- alpha-quartz germania in P3$_{2}$21: AM05 V/N 13.7 Å3/atom [observed: volume 13.54 Å³/atom (298 K, diffraction)]
- MnP-type nickel monosilicide in Pnma, Cu$_{Ni}$, substituted fraction x = 1/16: PBE cell parameter a 5.168 angstrom, lattice parameter b 3.395 angstrom, cell length c 5.608 angstrom, mean dopant-site bond length (CN = 10) 2.521 angstrom, change in cell volume per atom 0.690 %
- HfZrO4 in Pmmn, (010) surface, 5.4 Å film: r2SCAN E$_{surf}$ 1.95 J/m2
- orthorhombic Fe-Pt-Ni compound Fe$_{2}$Pt$_{3}$Ni$_{3}$ in Pmm2: r2SCAN+rVV10 DOS within ~0.4 eV of E$_{F}$ 0.582 states/eV per atom, spin polarisation in the vicinity of the Fermi level -50.91 %, maximum local spin moment 3.366 μ_B
- fluorite-type cobalt disilicide, Ga$_{Si}$, substituted fraction x = 1/16: LDA DOS within ~0.4 eV of E$_{F}$ 0.402 states/eV per atom
- Bi$_{3}$Sb$_{3}$Se$_{3}$Te$_{2}$S$_{4}$, isolated sheet: r2SCAN (remark: doubtful: it includes the strain energy of another functional's geometry) mixing energy relative to isostructural BiSbSeTe$_{2}$ and BiSbSeS$_{2}$ sheets 1.377 meV per atom
- orthorhombic platinum silicide: PBE DOS within ~0.2 eV of E$_{F}$ 0.221 states/eV per atom
- B1 sodium bromide(001), film 11.9 angstroms in thickness: LDA (remark: doubtful: it includes the strain energy of another functional's geometry) E$_{surf}$ 0.21 J/m2 [observed: surface energy 0.178 J/m² ((001) face, extrapolated to 0 K, cleavage or contact angle)]
- Bi2Sb2Se3Te3 in C2/m, sheet, 1 layer: PBE+D3(BJ) E$_{vac}$ − E$_{VBM}$ 5.25 eV
- Zn2Mg2SSeTe2 in Pm, #6: PET-OMat-S (machine-learned potential) Voigt–Reuss–Hill shear modulus 18.57 GPa, Young's modulus (Voigt–Reuss–Hill average) 48.92 GPa, max. Γ phonon freq. (computed cell) 321.1 1/cm, excess enthalpy over a mechanical mixture of Pm Mg$_{4}$SSeTe$_{2}$ and Pm Zn$_{4}$SSeTe$_{2}$ 23.66 meV per atom, polycrystalline Poisson's ratio ν (Hill average) 0.317, polycrystalline P-wave velocity 4.098 km/s
- L10 AuAg(110), film 8.2 angstroms in thickness: PET-OMat-S (machine-learned potential) E$_{surf}$ 0.84 J/m2
- trigonal SnPtSSe$_{3}$ in P3m1: PBE+D3(BJ) (remark: doubtful: it relaxed to a cell whose proportions differ from the given one's by over 8%) DOS within ~0.4 eV of E$_{F}$ 0.191 states/eV per atom